formula, symmetry, case, functional, remark, result, lab value
monoclinic Nb6C5, C2/m, +2.4% uniaxial strain along [100], DFT (PBE), -, cell volume per atom 12.4 A^3/atom, unstrained Nb6C5 (C2/m): volume 12.00 Å³/atom (diffraction)
trigonal TiTa7Al2C6, P3m1, -0.5% biaxial strain in the (0001) plane, DFT (PBEsol), -, calculated VBM–CBM gap 0.00 eV, -
trigonal Mg4S2SeTe, P3m1, -1.5% biaxial strain in the (0001) plane, DFT (PBE), -, "E(ε) − E(0) 3.217 meV/atom; average in-plane normal stress (+ tensile, − compressive) -1.304 GPa", -
orthorhombic NiSi, Pmmn, -1.2% uniaxial strain along [010], r2SCAN meta-GGA, without LO-TO splitting, top zone-centre optical mode 422 cm-1, "NiSi (Pnma): highest zone-centre phonon 398 cm⁻¹ (film, Raman scattering at room temperature)"